Calculated properties

| Formula | Symmetry | measured | Method | Remark | Result |
|---|---|---|---|---|---|
| Lu5Si3 | P63/mcm, #193 | a = 8.241 Å (Mn5Si3 type) | optB86b-vdW | - | a-axis lattice constant 8.172 Å; c 6.095 Å |
| C15 HfZn2 | Fd-3m | a = 7.32 Å (diffraction) | vdW-DF3-opt2 | - | a-axis lattice constant 7.275 Å |
| indium(III) nitride | - | a = 3.548 Å (hexagonal) | r2SCAN+D3 | - | a-axis lattice constant 3.537 Å; c 5.703 Å |
| Au2Sc | I4/mmm, #139 | a = 3.508, c = 8.725 Å (MoSi2 type) | HSE06 hybrid DFT | - | a-axis lattice constant 3.553 Å; c 8.733 Å |
| beta-dimolybdenum nitride | - | a = 4.2, c = 8.01 Å (tetragonal) | r2SCAN+rVV10 | - | a-axis lattice constant 4.248 Å; c 7.899 Å |
| Ba2TbNbO6 | I4/m | a = 5.984, c = 8.482 Å (diffraction) | DFT (PBEsol) | - | a-axis lattice constant 5.927 Å; c 8.486 Å |
| B2BaCuO5 | C2, #5 | a = 6.485, b = 9.165, c = 3.971 Å (on the paper's own axes) | HSE06+D3 | - | a-axis lattice constant 6.452 Å; b 9.124 Å; c 3.932 Å; β 96.26 deg |
| Co2B | I4/mcm | a = 5.012, c = 4.22 Å (C16 (CuAl2 type)) | B3LYP | - | a-axis lattice constant 4.952 Å; c 4.380 Å |
| Ta | Im-3m | a = 3.303 Å (bcc, bulk) | PBE0 | - | a-axis lattice constant 3.310 Å |
| LaRu4Sb12 | Im-3 | a = 9.27 Å (X-ray diffraction) | vdW-DF3-opt2 | - | a-axis lattice constant 9.343 Å |
| Ga3Ge2Nd3O10S3 | P-62c, #190 | a = 10.016, c = 7.337 Å (hexagonal, single crystal) | r2SCAN+rVV10 | - | a-axis lattice constant 10.014 Å; c 7.333 Å |
| pyrite-type rhodium diselenide | - | a = 6.002 Å (pyrite) | r2SCAN0 | - | a-axis lattice constant 6.040 Å |
| caesium lithium sulphate | Pnma, #62 | a = 8.82, b = 5.456, c = 9.456 Å (diffraction, on the paper's own axes) | r2SCAN+D3 | - | a-axis lattice constant 8.530 Å; b 5.426 Å; c 9.537 Å |
| strontium tetraborate | Pmn21, #31 | a = 10.711, b = 4.427, c = 4.235 Å (diffraction, on the paper's own axes) | vdW-DF-cx | - | a-axis lattice constant 10.715 Å; b 4.430 Å; c 4.242 Å |
| IrNb | P4/mmm, #123 | a = 2.85, c = 3.861 Å (diffraction) | HSE06 hybrid DFT | - | a-axis lattice constant 2.846 Å; c 3.859 Å |
| Ba3P4S16Tb2 | Pbcn, #60 | a = 19.113, b = 10.261, c = 12.616 Å (293 K, diffraction, on the paper's own axes) | PBE0 | - | a-axis lattice constant 19.325 Å; b 10.393 Å; c 12.744 Å |
| Cs2P2Se6Sn | P21/c, #14 | - | revPBE | it relaxed far from the starting structure | a-axis lattice constant 10.865 Å; b 14.108 Å; c 11.626 Å; β 95.50 deg |
| NaI | Fm-3m | a = 6.473 Å (rocksalt, 298 K) | HSE06+D3 | - | a-axis lattice constant 6.283 Å |
| Tm2ZnS4 | Pnma | a = 13.308, b = 7.769, c = 6.285 Å (diffraction, on the paper's own axes) | B3LYP | - | a-axis lattice constant 13.501 Å; b 7.849 Å; c 6.347 Å |
| Cu2Rb2S4Ti | P42/mcm, #132 | a = 5.605, c = 13.154 Å (153 K, diffraction) | MS2 | - | a-axis lattice constant 5.568 Å; c 13.269 Å |
| zirconium tin carbide MAX phase | - | a = 3.358 Å (powder) | HSEsol | - | a-axis lattice constant 3.325 Å; c 14.610 Å |
| rocksalt vanadium mononitride | Fm-3m, #225 | a = 4.1 Å (fcc) | r2SCAN meta-GGA | - | a-axis lattice constant 4.148 Å |
| defect chalcopyrite zinc indium telluride | - | a = 6.122, c = 12.24 Å (defect chalcopyrite, 298 K) | DFT (PBE) | - | a-axis lattice constant 6.247 Å; c 12.623 Å |
| bertrandite (Be4H2O9Si2) | - | a = 8.713, b = 15.268, c = 4.568 Å (diffraction, on the paper's own axes) | r2SCAN+rVV10 | - | a-axis lattice constant 8.665 Å; b 15.103 Å; c 4.548 Å |